{"compound": "ZnCd3O4", "space_group": "P-43m", "expt.": "ZnCd3O4 (alloy, Fm-3m): optical gap 2.8 eV", "method": "vdW-DF", "remark": "doubtful: so small a gap may close between the k-points", "calculated band gap [eV]": 0.06}
{"compound": "monoclinic FePTe3", "space_group": "C2/m, monoclinic", "system": "atomically thin sheet, 2-layer slab", "method": "rev-vdW-DF2", "remark": "doubtful", "work function [eV]": 4.84}